First-principles data

Fe2ScMoO6 (space group R3) by r²SCAN+U → formation energy from the elements -2.28 eV per atom
MgSc2S4 (space group Imma) by r²SCAN → formation energy from the elements -2.02 eV per atom
Au6AlP3 (space group P-1, No. 2) by r²SCAN+rVV10 → formation energy from the elements -0.03 eV per atom
MgTi3O6 (space group R3, No. 146), spin-unpolarized by r²SCAN → formation energy from the elements -3.17 eV per atom
Be2AlGe2N5 (space group P21, No. 4) by r²SCAN → formation energy from the elements -0.87 eV per atom
FeIn2Se3S (space group P41, No. 76) by r²SCAN+rVV10 → formation energy from the elements -0.60 eV per atom
MnFeB (space group P4/mbm) by r²SCAN → formation energy from the elements -0.23 eV per atom
Co2Zr2TaN5 (space group Cm, No. 8) by r²SCAN+rVV10 → formation energy from the elements -1.13 eV per atom
Cu4MgO3 (space group P21/m, No. 11) by r²SCAN → formation energy from the elements -1.07 eV per atom
SrZrO3 (space group R-3m) by r²SCAN → formation energy from the elements -3.28 eV per atom [observed: SrZrO3 (Pnma): formation enthalpy = -1767.3 kJ/mol (298 K)]
ZrNb3C4 (space group R-3m, No. 166) by r²SCAN → formation energy from the elements -0.74 eV per atom
Al12W5O33 (space group C2/m, No. 12) by r²SCAN → formation energy from the elements -2.87 eV per atom
BaSr2Tc2O7 (space group I4/mmm, No. 139) by r²SCAN → formation energy from the elements -2.54 eV per atom
Ta3N5 (space group C2/m), no spin by r²SCAN → formation energy from the elements -1.19 eV per atom [observed: Ta3N5 (Cmcm): formation enthalpy = -849.8 kJ/mol, or -1.101 eV/atom (powder, high-temperature oxide melt drop solution calorimetry)]
Ca3LaGaSb4 (space group P21/c, No. 14) by r²SCAN → formation energy from the elements -1.10 eV per atom
Tl2RaGeTe4 (space group P21/c, No. 14) by r²SCAN → formation energy from the elements -0.70 eV per atom
Ba3Sn3Bi4 (space group Cm, No. 8) by r²SCAN → formation energy from the elements -0.62 eV per atom
TiTa2AgZnSn2Ge (space group P4/nmm) by r²SCAN → formation energy from the elements -0.07 eV per atom
CuInGe2P4 (space group I-4) by r²SCAN+rVV10 → formation energy from the elements -0.19 eV per atom
Li4IrO4 (space group I4/m, No. 87) by r²SCANh → formation energy from the elements -1.69 eV per atom
CuVF4 (space group Cmmm, No. 65) by r²SCAN+U → formation energy from the elements -2.47 eV per atom
Ti6MnGe (space group R3m, No. 160) by r²SCAN → formation energy from the elements -0.16 eV per atom
PO (space group P-3m1) by r²SCAN+rVV10 → formation energy from the elements -0.89 eV per atom
Ga5As3P2 (space group Cmc21) by HSE → formation energy from the elements -0.47 eV per atom